According to r²SCAN, Y4HfN5 in C2/m has a formation energy of -1.98 eV per atom.
At the vdW-DF-cx level, tetragonal Al₅Ta in P4/nmm shows a formation energy of -0.17 eV per atom.
According to r²SCAN, orthorhombic AlCaFO₄Sr₂ in Fmmm has a formation energy of -3.38 eV per atom.
According to r²SCAN, monoclinic InNa₃O₃ in P2₁/c has a formation energy of -1.60 eV per atom.
According to r²SCAN, tetragonal BaBi₂KO₆ in I4̄2m has a formation energy of -1.66 eV per atom.
When RuTe2 (Pa-3) is measured, the formation enthalpy is -121.1 kJ/mol (powder, 298.15 K, Knudsen effusion mass spectrometry at 860-1030 K). According to r²SCANh, marcasite-type RuTe2 in Pnnm has a formation energy of -0.49 eV per atom.
At the r²SCAN level, tetragonal AsIn₂Pt₈ in P4/mmm shows a formation energy of -0.42 eV per atom.
At the r²SCAN+rVV10 level, Na2MgGeTe4 in I-4 shows a formation energy of -0.68 eV per atom.
At the HSE06+D3 level, monoclinic O₄SnZr in P2/c shows a formation energy of -2.68 eV per atom.
According to r²SCAN+U, NiGeO3 in R-3 has a formation energy of -1.66 eV per atom.
At the r²SCAN level, hexagonal Ir₃Zr₇ in P6₃mc shows a formation energy of -0.66 eV per atom.
According to r²SCAN, Ca4MgZn(AsO4)4·4H2O in P-1 has a formation energy of -1.93 eV per atom.
According to r²SCAN+rVV10, YVO3 in Pnma has a formation energy of -3.37 eV per atom.
According to r²SCAN+rVV10, hexagonal AsCa₃P₂ in P6̄2m has a formation energy of -1.28 eV per atom.
According to r²SCAN+rVV10, tetragonal La₂SrTe₄ in I4̄2d has a formation energy of -1.93 eV per atom.
At the HSE06+D3 level, tetragonal As₄CdPb₂Zn in I4̄ shows a formation energy of 0.02 eV per atom.